Calculations on Y2BiTe (R-3m) with r²SCAN yield an atomic volume of 30 Å3/atom.

Calculations on Hf₃Ti₂Nb₅O₁₅N₅ (P2₁) with HSE yield an atomic volume of 11 Å3/atom.

Calculations on Sr2NbVO6 (I4/m) with r2SCAN+U yield an atomic volume of 12 Å3/atom.

Calculations on VB2O4 (C2/c) with r²SCAN yield an atomic volume of 8 Å3/atom.

Calculations on Zr3Ti2Ir3 (P63/mcm) with GGA-PBEsol yield an atomic volume of 17 Å3/atom.

With r²SCAN, we obtain for Na4TeO5 (I4/m) an atomic volume of 13 Å3/atom. Measurements on Na4TeO5 (P-1) find a volume of 11.88 Å³/atom (diffraction).

With r²SCAN, we obtain for B20 NiSi (P213) an atomic volume of 11 Å3/atom. When NiSi (Pnma) is measured, the volume is 12.09 Å³/atom (diffraction).

With r²SCAN, we obtain for strontium rhodium phosphide (SrRh₂P₂) (I4/mmm) an atomic volume of 18 Å3/atom.